First-principles data

Compound & Space group & Case & Functional & Remark & Result & experiment \\
\hline
ZrNF & F-43m & +1% uniaxial strain along [001] & DFT (PBEsol) & - & lowest optical phonon at the zone centre (negative if imaginary) 251.2 cm⁻¹; mean electronic relative permittivity 6.846 & - \\
SnCs2Br4Cl2 & #139 & - & MACE-MPA-0 (machine-learned potential) & - & volume 38 Å³ per atom & - \\
Co3Sn2 & R-3m & +1.5% biaxial strain in the (0001) plane & DFT (PBE) & doubtful & energy relative to the unstrained cell 4.828 meV/atom; mean in-plane stress, positive in tension 3.255 GPa & - \\
chromium molybdenum oxide (CrMoO6) & #74 & under 4.5 GPa pressure & DFT (r2SCAN) & - & calculated band gap 0.0 eV & - \\
VWS2Se2 & - & two-dimensional structure, constrained to the WMoS2Se2 lattice & revPBE & - & density of states within about 0.2 eV of the Fermi level 0.412 states/eV per atom; spin polarisation near the Fermi level 5.07 %; largest spin moment on one atom 0.372 μB & - \\
Mn-Co compound MnCo & #123 & -2% (110) biaxial strain & DFT (PBE) & doubtful: it includes the strain energy of another functional's geometry & energy relative to the unstrained cell 30.03 meV/atom & - \\
zirconium disulfide (ZrS2) & - & two-dimensional structure, uniaxial ΔL/L_0 = +2.4% along the in-plane direction orthogonal to a shortest lattice vector & DFT (PBEsol) & - & mean distance to the nearest neighbour 2.551 Å; height between the outermost atoms 2.864 Å; shortest distance from S to its first shell of neighbours 2.551 Å; longest distance from S to its first shell of neighbours 2.571 Å; transverse strain in the plane -0.412 % & - \\
lutetium titanium oxide (Lu4Ti3O12) & #148 & under 4 GPa pressure & DFT (PBEsol) & - & hole mass (harmonic mean over directions) 0.894 m_e & - \\
lanthanum scandium aluminum oxide (LaScAl2O6) & #14 & - & PBEsol0 & - & calculated smallest direct gap 5.992 eV & - \\
Rb2GeSe3 & #12 & -2.4% uniaxial deformation along [001], cell otherwise fixed & DFT (PBEsol) & - & calculated band gap 1.4 eV & - \\
lithium copper oxide (LiCuO2) & #12 & under 2.5 GPa pressure & PET-OMAD-S+D3(BJ) (machine-learned potential) & - & lowest optical phonon at the zone centre (negative if imaginary) 191.6 cm⁻¹ & - \\
FeB-type zirconium monosilicide & - & -1.5% (001) biaxial strain & DFT (r2SCAN) & - & volume 17 Å³ per atom & unstrained ZrSi (Pnma): volume = 17.41 Å³/atom (diffraction) \\
ordered Sc0.25In0.25Al0.5N & #156 & - & PET-OMAD-S (machine-learned potential) & - & lowest optical phonon at the zone centre (negative if imaginary) 44.92 cm⁻¹ & - \\
TiSiC2 & #156 & - & WC & - & calculated band gap 0.9 eV & - \\
alpha-tin monoxide & #129 & - & PBE+D3(BJ) & - & formation energy -1.4 eV per atom & formation enthalpy = -286 kJ/mol (tetragonal) \\
cesium gold copper oxide (Cs2AuCuO2) & #12 & - & hybrid DFT (HSE06) & - & calculated smallest direct gap 2.272 eV & - \\
zirconium niobium nitride (ZrNbN2) & #187 & - & DFT (PBE) & - & volume 11 Å³ per atom & - \\
LiAg2Pb & Fm-3m & - & PBEsol+D3(BJ) & doubtful: it includes the strain energy of another functional's geometry & formation energy -0.1 eV per atom & - \\
PbGeS2 & #26 & - & optB88-vdW & - & calculated smallest direct gap 1.361 eV & - \\
titanium molybdenum tin selenide (TiMo2SnSe8) & #12 & -3% uniaxial deformation along [001], cell otherwise fixed & DFT (PBE) & - & density of states within about 0.4 eV of the Fermi level 0.492 states/eV per atom & - \\
Sr2HfSnO6 & P4/mmm & at 5 GPa & DFT (PBEsol) & - & change in volume -2.771 % & - \\
Co-Al compound CoAl2 & #139 & - & DFT (PBE) & - & elastic constant C13 110.4 GPa; elastic constant C33 202.0 GPa; elastic constant C44 138.5 GPa; Poisson's ratio (Hill average) 0.302 & - \\
ordered CuGa0.5In0.5O2 & #164 & - & DFT (PBEsol) & doubtful & static dielectric constant 10 & - \\
MoTaSe2Te2 & #156 & +2.4% biaxial strain in (0001), no Poisson relaxation & TPSS & - & density of states within about 0.2 eV of the Fermi level 0.514 states/eV per atom & - \\